In2GaP2Sb (space group Cm) by GGA-PBEsol (remark: without LO-TO splitting) -> ω_max(Γ) 343 cm^-1
Zr4CuAg (space group P4/mmm) by MACE-MPA-0 (machine-learned potential) -> Hill shear modulus 38.24 GPa, Young's modulus (Voigt–Reuss–Hill average) 102.2 GPa, elastic constant C11 157.9 GPa, elastic constant C12 63.26 GPa, elastic constant C13 93.87 GPa, elastic constant C33 120.8 GPa
BaSc2La (space group P4/mmm) by GGA-PBEsol (remark: without LO-TO splitting) -> ω_max(Γ) 165 cm^-1
Nb3Pd (space group Cmmm) by r²SCAN -> lattice constant a 3.408 Å, cell parameter along the b axis 4.412 Å, unit-cell edge length c 9.091 Å, density ρ 9.356 g/cm3, average distance from each atom to its closest neighbor 2.773 Å
PbSi5 (space group C2/m), (001) plane strained biaxially by +2.4%, remaining dimensions unchanged by r²SCAN (remark: without LO-TO splitting) -> ω_max(Γ) 479 cm^-1
In2Ga3P4Sb (space group R3m), +0.8% isotropic strain within the (0001) plane by SOGGA -> strain energy per atom 1.270 meV/atom, average of the two in-plane principal stresses (tension taken as positive) 1.155 GPa
Ba2AuAs (space group Fm-3m) by HISS+SOC -> computed band gap 0.98 eV
Ta4NiIr7 (space group C2/m), +2% isotropic strain within the (001) plane by r²SCAN (remark: without LO-TO splitting) -> ω_max(Γ) 196 cm^-1
scheelite-type LuVO4 (space group I41/a), +0.5% biaxial strain in the (110) plane by r²SCAN -> unit-cell edge length c 11.05 Å, density ρ 7.055 g/cm3, average distance from each atom to its closest neighbor 1.819 Å, smallest first-neighbour distance of vanadium 1.722 Å, longest center-to-vertex distance in the V coordination polyhedron 1.727 Å, lattice strain perpendicular to the (110) planes -0.457 % [experiment: LuVO4 (zircon-type, I41/amd): density 6.266 g/cm³ (single crystal, 296 K, X-ray density, single-crystal X-ray diffraction)]
AuBS2 (space group P21), on the lattice of AgBS2 by evGW0@PBEsol -> computed band gap 1.48 eV
MoNi3 (space group R-3m) by r²SCAN (remark: without LO-TO splitting) -> ω_max(Γ) 276 cm^-1
MnGe (space group P6/mmm), on the lattice of MnSn by r²SCAN -> lowest q = 0 optical phonon frequency ν_opt (minus sign if imaginary) 78.49 cm^-1
hexagonal GaP, +3% isotropic strain within the (11-20) plane by r²SCAN -> lattice constant a 3.915 Å, unit-cell edge length c 6.525 Å, density ρ 3.947 g/cm3, average distance from each atom to its closest neighbor 2.378 Å, smallest first-neighbour distance of phosphorus 2.378 Å, longest center-to-vertex distance in the P coordination polyhedron 2.426 Å [experiment: GaP (P63mc): a = 3.842, c = 6.335 Å (nanostructure, synchrotron X-ray diffraction); unstrained GaP (F-43m): density 4.13 g/cm³ (theoretical density)]
zinc-blende SiGe (space group F-43m), +2.25% strain applied along the [110] axis by GGA-PBEsol -> computed band gap 0.25 eV [experiment: Si0.5Ge0.5 (alloy, amorphous): optical gap 1.45 eV (film, hydrogenated a-Si,Ge:H, about 50 at.% Ge, glow discharge, Tauc plot)]
AgZnAsSe4 (space group I-4) by mTASK (remark: doubtful) -> reciprocal of the direction-averaged inverse hole effective mass 0.368 m_0
La3P2Se (space group C2/m) by optB88-vdW -> average DOS within approximately ±0.4 eV of the Fermi level 0.362 states/eV per atom